Cs3 Ga1 O6 W1 (space group P-1, #2)
functional: r2SCAN
remark: without LO-TO splitting
highest-frequency Γ mode without LO–TO splitting: 931 cm-1

H1 S1 Th1 (space group P4/nmm, #129)
functional: PBEsol
300 K nanowire resistivity for a square cross section 8 nm on a side: 36.1 uOhm cm

Ba2 O6 Te1 Zn1 (space group R-3m, #166)
functional: at 0 K, the Pockels tensor
max. clamped EO coefficient rij: 0.00 pm/V
clamped n³r/ε in the optimal direction (ε parallel to the applied field): 0.00 pm/V
largest n³r at constant strain: 0.00 pm/V

Tb1 Tl7 (space group P4/mmm, #123)
functional: r2SCAN
remark: 4f moments left out
net magnetic moment μ: 0.0 μ_B/atom

B2 Br3 H6 Sb1 (space group Cm, #8)
functional: r2SCAN+rVV10
net magnetic moment μ: 0.0 μ_B/atom

hcp Al (space group P63/mmc, #194)
functional: time-dependent r2SCAN
main peak position of the TDDFT energy-loss function: 15.5 eV

Ba1 P1 Pt1 (space group P63/mmc, #194)
functional: r2SCAN
volume: 24 A^3/atom

Hg5 Li1 (space group P-62m, #189)
functional: PBEsol
logarithmic average phonon frequency ω_log: 3.5 meV
clean-limit London penetration depth: 54 nm
clean-limit coherence length: 235 nm
superconducting gap anisotropy on the Fermi surface: 33 %
product λ⟨ω²⟩ of EPC constant and mean square phonon frequency: 39 meV²

Ge3 I5 La6 (space group C2/m, #12)
functional: r2SCAN+rVV10
volume: 36 A^3/atom
measured: volume = 35.78 Å³/atom (diffraction)

Ge1 Hg2 Se4 (space group Pmn21, #31)
functional: r2SCAN+rVV10
density: 6.90 g/cm^3
cohesive energy (E_coh): 2.61 eV/atom
measured: Ge1 Hg2 Se4 (tetragonal, low-temperature modification, I-4): density = 7.179 g/cm³ (calculated from X-ray cell)

Cu4 Se4 Ti1 (space group P-43m, #215)
functional: r2SCAN
net magnetic moment μ: 0.0 μ_B/atom

double perovskite Cs2InSbCl6
functional: HSE06
theoretical lowest direct bandgap: 1.38 eV
theoretical fundamental gap including spin–orbit effects: 1.00 eV
density: 3.28 g/cm^3
energy above the lowest-energy combination of other phases: 113 meV/atom

Y1 Zr2 (space group Cmcm, #63)
functional: r2SCAN
formation energy from the elements: 0.1 eV/atom

Ca1 Cu2 N2 Na1 (space group P-4m2, #115)
functional: r2SCAN
theoretical bandgap: 0.0 eV

Ag1 Cs2 P1 (space group Cmcm, #63), temperature: 300
functional: Boltzmann equation in PET-MAD, on a structure that the potential relaxed and DFT didn't
proportion of lattice thermal conductivity due to interband phonon tunnelling at 300 K (Boltzmann transport, machine-learned interatomic potential): 12 %
fraction of the scattering of heat-carrying phonons arising from four-phonon (4ph) processes at 300 K in a Boltzmann transport calculation with a machine learning interatomic potential (MLIP): 19 %
MFP below which phonons contribute 50% of κ_lat at 300 K (ML potential, BTE): 7.0 nm

Be1 Si1 Zr1 (space group I41md, #109)
functional: PBEsol, at 300 K with vibrations
PBEsol volume at 300 K including vibrational effects: 14.44 A^3/atom